Simulation summary

When a neutral In vacancy (site 1 of 8) in a sheet of In8TeS2Se5 (32-atom cell) is calculated with LDA, the calculated maximum bandgap in the neighbourhood of the Fermi energy is 0.513 eV and the calculated gap between the highest occupied and lowest unoccupied levels is 0.000 eV.
When In₃Al₃P₅As (space group P1) is calculated with DD-r2SCANH, the calculated maximum bandgap in the neighbourhood of the Fermi energy is 2.400 eV and the calculated gap between the highest occupied and lowest unoccupied levels is 2.400 eV.
We ran HSE12s on Mn incorporated on the Fe sublattice in FeF₃ (space group I4₁/amd) (1/8 substitution) and found that its calculated maximum bandgap in the neighbourhood of the Fermi energy is 4.705 eV, its calculated gap between the highest occupied and lowest unoccupied levels is 4.705 eV, its net μ_spin per cell is 1 μ_B and its largest atomic spin magnetic moment is 4.367 μ_B.
When a neutral Sr-on-Ra antisite in RaSr2S3 (space group P-3m1) (24-atom cell) is calculated with DSH, the calculated maximum bandgap in the neighbourhood of the Fermi energy is 4.177 eV and the calculated gap between the highest occupied and lowest unoccupied levels is 4.177 eV.
We ran HSE06 on Zn₅S₃Te₂ (space group Cm) and found that its calculated maximum bandgap in the neighbourhood of the Fermi energy is 1.126 eV and its calculated gap between the highest occupied and lowest unoccupied levels is 1.126 eV.
In the lab, LiNb3O8 (P21/c) shows a band gap of 3.76 eV (powder, diffuse reflectance). When LiNb3O8 (space group P21/m) is calculated with LDA, the calculated maximum bandgap in the neighbourhood of the Fermi energy is 2.565 eV and the calculated gap between the highest occupied and lowest unoccupied levels is 2.565 eV.
We ran HISS on a neutral N vacancy (next to 2 Li, 2 Nb and 2 Sc) in LiSc2NbN4 (space group Fmm2) (32-atom cell) (remark: doubtful: the moment doesn't fit the electron count, so bands are partly filled on this k-mesh) and found that its calculated maximum bandgap in the neighbourhood of the Fermi energy is 1.114 eV, its calculated gap between the highest occupied and lowest unoccupied levels is 0.000 eV, its net μ_spin per cell is 1.593 μ_B and its largest atomic spin magnetic moment is 0.078 μ_B.
We ran DD-RSH-CAM+SOC on a neutral S vacancy (next to 3 Zn) in Ba₂CdZnO₂S₂ (space group P3m1) (32-atom host supercell) and found that its calculated maximum bandgap in the neighbourhood of the Fermi energy is 2.868 eV and its calculated gap between the highest occupied and lowest unoccupied levels is 2.868 eV.
We ran HSE06 on Ga incorporated on the Nb sublattice in Li₃NbO₄ (space group I4̄3m) (1/4 substitution) and found that its calculated maximum bandgap in the neighbourhood of the Fermi energy is 3.389 eV, its calculated gap between the highest occupied and lowest unoccupied levels is 2.106 eV, its net μ_spin per cell is 2 μ_B and its largest atomic spin magnetic moment is 0.603 μ_B.
We ran HSE06 on P substituting for Sb (site 6 of 8) in In3AlSb4 (space group Cm) (1 in 16) and found that its calculated maximum bandgap in the neighbourhood of the Fermi energy is 0.574 eV and its calculated gap between the highest occupied and lowest unoccupied levels is 0.574 eV.
Measurements on undoped Na2Ti6O13 (C2/m) find a band gap of 3.5 eV (powder). When Zr incorporated on the Ti sublattice (site 2 of 3) in Na₂Ti₆O₁₃ (space group P1̄) (1/12 substitution) is calculated with PBEsol (remark: doubtful: the cell isn't fully relaxed), the calculated maximum bandgap in the neighbourhood of the Fermi energy is 3.075 eV and the calculated gap between the highest occupied and lowest unoccupied levels is 3.075 eV.
In experiments on Ni3V2O8 (Cmce), the band gap is 2.29 eV (Kagome staircase, single crystal, 300 K, optical absorption) and the ordered moment is 2.4 μB (single crystal, for Ni, 0.1 K, single-crystal neutron diffraction). We ran SCAN0 on Ni3V2O8 (space group Cmce) and found that its calculated maximum bandgap in the neighbourhood of the Fermi energy is 4.771 eV, its calculated gap between the highest occupied and lowest unoccupied levels is 4.771 eV and its largest atomic spin magnetic moment is 1.751 μ_B.
Experimentally, undoped GeSe2 (amorphous) has an optical gap of 2.24 eV (298 K, approximate). When Bi incorporated on the Ge sublattice in GeSe₂ (space group I4̄2d) (1/16 substitution) is calculated with LDA (remark: doubtful: the moment doesn't fit the electron count, so bands are partly filled on this k-mesh), the calculated maximum bandgap in the neighbourhood of the Fermi energy is 0.959 eV and the calculated gap between the highest occupied and lowest unoccupied levels is 0.000 eV.
When MgZn₂CrN₄ (space group Pmn2₁) is calculated with LC-ωPBE, the calculated maximum bandgap in the neighbourhood of the Fermi energy is 7.069 eV and the calculated gap between the highest occupied and lowest unoccupied levels is 7.069 eV.
We ran r2SCAN on a neutral P vacancy in NaInP (space group C2/m) (36-atom cell) and found that its calculated maximum bandgap in the neighbourhood of the Fermi energy is 0.300 eV and its calculated gap between the highest occupied and lowest unoccupied levels is 0.000 eV.
We ran PBEsol on a neutral N vacancy in spinel SnGe₂N₄ (28-atom host supercell) and found that its calculated maximum bandgap in the neighbourhood of the Fermi energy is 1.167 eV and its calculated gap between the highest occupied and lowest unoccupied levels is 0.000 eV.
When H incorporated on the O sublattice (site 2 of 2) in PdSO₄ (space group C2/c) (1/32 substitution) is calculated with HSE06 (remark: doubtful), the calculated maximum bandgap in the neighbourhood of the Fermi energy is 2.194 eV.
We ran HSE06 on a neutral S vacancy (site 5 of 5) in Cd5Zn3S7Te (space group Cm) (32-atom cell) and found that its calculated maximum bandgap in the neighbourhood of the Fermi energy is 1.733 eV and its calculated gap between the highest occupied and lowest unoccupied levels is 1.733 eV.
When MoSTe (space group P6₃mc) is calculated with HSEsol, the calculated maximum bandgap in the neighbourhood of the Fermi energy is 0.891 eV and the calculated gap between the highest occupied and lowest unoccupied levels is 0.891 eV.
We ran HSE06 on S substituting for O in SrRuOsO6 (space group P312) (16.7% S) (remark: doubtful) and found that its calculated maximum bandgap in the neighbourhood of the Fermi energy is 1.161 eV, its calculated gap between the highest occupied and lowest unoccupied levels is 1.161 eV, its net μ_spin per cell is 0.000 μ_B and its largest atomic spin magnetic moment is 1.957 μ_B.
When Cd₃ZnSe₃Te (space group R3m) is calculated with sX-LDA, the calculated maximum bandgap in the neighbourhood of the Fermi energy is 1.219 eV and the calculated gap between the highest occupied and lowest unoccupied levels is 1.219 eV.
When Zn substituting for Al (next to 4 P) in InAl3P3Sb (space group R3m) (1 in 12) is calculated with DD-RSH-CAM (remark: doubtful), the calculated maximum bandgap in the neighbourhood of the Fermi energy is 0.859 eV, the net μ_spin per cell is 0.000 μ_B and the largest atomic spin magnetic moment is 0.000 μ_B.
We ran HSE06 on Cl incorporated on the S sublattice in a sheet of GdSI (1/12 substitution) and found that its calculated maximum bandgap in the neighbourhood of the Fermi energy is 3.270 eV, its net μ_spin per cell is 85 μ_B and its largest atomic spin magnetic moment is 7.059 μ_B.
We ran HLE17 on Cd₅HgTe₆ (space group R3) and found that its calculated maximum bandgap in the neighbourhood of the Fermi energy is 1.032 eV and its calculated gap between the highest occupied and lowest unoccupied levels is 1.032 eV.